Simulation summary

According to r2SCAN+rVV10, Hf2GeS4Se2 (Cm) (-1.5% uniaxial strain along [010], other dimensions held) has a calculated minimum direct band gap of 0.741 eV.
At the r2SCAN0 level, HgCaI2 (R-3m) ((11-20) plane strained biaxially by +4.5%) shows a calculated minimum direct band gap of 5.279 eV.
In the lab, unstrained SiC (3C, F-43m) shows a smallest direct gap of 6.0 eV (298 K). According to AK13, 2H-SiC (sheared by +4.5% between the [1-100] and [0001] axes) has a calculated minimum direct band gap of 4.883 eV.
At the LDA level, Cd6SSe5 (P3m1) shows a calculated minimum direct band gap of 0.351 eV.
As measured, YVO4 (I41/amd) at ambient pressure has an optical gap of 3.7 eV (powder, 295 K, inflection point of the photoluminescence excitation edge). At the GGA-PBEsol level, YVO4 (I41/amd) (at 3 GPa) shows a calculated minimum direct band gap of 2.903 eV.
Measurements on unstrained HfSe2 (1T, P-3m1) find a smallest direct gap of 2.02 eV (reflectivity). At the HSEsol level, CdI2-type HfSe2 (sheared by +5.4% between the [1-100] and [11-20] axes) shows a calculated minimum direct band gap of 1.730 eV.
At the HSE06+D3(BJ) level, BiSb3P4O4 (P1) shows a calculated minimum direct band gap of 1.532 eV.
At the HSEsol+SOC level, BeMg2S3 (Cc) shows a calculated minimum direct band gap of 4.443 eV.
When unstrained Te (P3121) is measured, the band gap is 0.34 eV (300 K). At the rMGGAC level, Te (P3121) (-0.5% [0001] uniaxial strain) shows a calculated minimum direct band gap of 1.300 eV.
According to HSE, Ca3NBi (P63/mmc) (on the lattice of Ca3NSb) has a calculated minimum direct band gap of 0.990 eV.
According to evGW0@r2SCAN, Nb2Ba2O7 (C2/m) (-1.5% [010] uniaxial strain) has a calculated minimum direct band gap of 5.955 eV.
At the ωB97X level, GaAl2P2As (P3m1) (-1% uniaxial strain along [11-20]) shows a calculated minimum direct band gap of 7.130 eV.